First-principles data

According to PBEsol, MgPb₂S₂Se (P3̄m1, trigonal) (on the lattice of Pb2CdS2Se) has a calculated E_gap of 0.4 eV.

At the SCAN level, In2PdNi (P4/mmm) (on the lattice of Mg2PdNi) shows a calculated E_gap of 0.0 eV.

At the r²SCAN+SOC level, GaInZr₄ (C2/m, monoclinic) shows a calculated E_gap of 0.0 eV.

According to mTASK, BiKO₂ (C2/c, monoclinic) (+3% biaxial strain in the (010) plane, other dimensions held) has a calculated E_gap of 3.2 eV.

According to HSE06, 2H-AlCuO₂ (P6₃/mmc, hexagonal) (at 4 GPa) has a calculated E_gap of 3.6 eV.

At the CAM-B3LYP level, PbB₂Se₃S (C2, monoclinic) shows a calculated E_gap of 5.1 eV.

According to HISS+SOC, HfSnK₂Se₄ (P2/m, monoclinic) (+3.38% shear strain between [100] and [010]) has a calculated E_gap of 0.7 eV.

According to CAM-B3LYP, AlIn2GaO6 (P-6m2) has a calculated E_gap of 6.7 eV.

At the MS0 level, Pt₃TeSSe₄ (P3m1, trigonal) shows a calculated E_gap of 0.0 eV.

At the N12 level, Cd₃ScLuLa (I4/mmm, tetragonal) (on the lattice of LaLuScAg3) shows a calculated E_gap of 0.0 eV.

According to DD-RSH-CAM, ScSeF (C2/m, monoclinic) has a calculated E_gap of 3.1 eV.

According to DD-RSH-CAM, BiSCl (P2₁/m, monoclinic) has a calculated E_gap of 2.7 eV. When BiSCl (SbSI type, Pnma) is measured, the band gap is 1.89 eV.

At the PBEsol level, MnCo₄Fe (P6/mmm, hexagonal) (remark: doubtful) shows a calculated E_gap of 0.0 eV.

According to PBEsol, Ni₃LaSi (P4mm, tetragonal) has a calculated E_gap of 0.0 eV.

At the HSE06 level, In₂S₃ (I4₁md, tetragonal) shows a calculated E_gap of 2.9 eV. As measured, In2S3 (β, I41/amd) has a band gap of 2.0 eV (direct).

According to SCAN, MoTiNb₂ (F4̄3m, cubic) (on the lattice of Nb2WMo) has a calculated E_gap of 0.0 eV.

According to SOGGA, Y6Ge3Se2S (C2/m) has a calculated E_gap of 0.0 eV.

At the PBEsol level, ZnMgO₂ (P6̄m2, hexagonal) (+0.8% uniaxial strain along [1-100]) shows a calculated E_gap of 1.1 eV. In the lab, Mg0.5Zn0.5O (alloy) shows a band gap of 4.5 eV (film).

At the HSE06 level, CsCl-type CoSi (-2.25% biaxial strain in the (001) plane, other dimensions held) shows a calculated E_gap of 0.0 eV.

According to HSE03+SOC, La₂Si (Cmcm, orthorhombic) has a calculated E_gap of 0.0 eV.

At the LDA level, Li2NaTaS4 (P-42m) (+1.5% biaxial strain in the (001) plane) shows a calculated E_gap of 3.0 eV.

According to HISS, Li (Im-3m) (-1.2% uniaxial strain along [001]) has a calculated E_gap of 0.0 eV. Experimentally, unstrained Li (bcc, Im-3m) has a band gap of 0 eV (a metal, no gap).

According to HSE06, B2NP (P-4m2) has a calculated E_gap of 1.3 eV.

According to N12-SX, PtRbO₆I (P312, trigonal) (+0.8% biaxial strain in the (11-20) plane) has a calculated E_gap of 3.9 eV.

According to N12, Al₂CuAsS₂ (I4̄m2, tetragonal) has a calculated E_gap of 1.3 eV.

According to TPSSh, LaAgO2 (P63/mmc) has a calculated E_gap of 3.9 eV.

According to AM05, Al₂GaScN₄ (R3m, rhombohedral) (+0.75% biaxial strain in the (0001) plane) has a calculated E_gap of 2.7 eV.

According to HSE06, ZnCuAgGeTe₄ (I4̄, tetragonal) (-1.5% biaxial strain in the (001) plane) (remark: doubtful) has a calculated E_gap of 0.4 eV.

According to TM, LaSrSbS (R3m, rhombohedral) (on the lattice of SrLaAsS) has a calculated E_gap of 0.0 eV.

At the HSE06+D3 level, AgAuN4Te2 (P-1) (+0.75% uniaxial strain along [010]) shows a calculated E_gap of 0.7 eV.

At the HSE06 level, BaS2 (I4/mcm) (+1.5% biaxial strain in the (001) plane) shows a calculated E_gap of 2.4 eV. Experiment gives BaS2 (C2/c) a band gap of 2.72 eV (nanostructure, diffuse reflectance).

At the HSE06 level, WGe₅C₆ (C222, orthorhombic) (at 3 GPa) shows a calculated E_gap of 0.0 eV.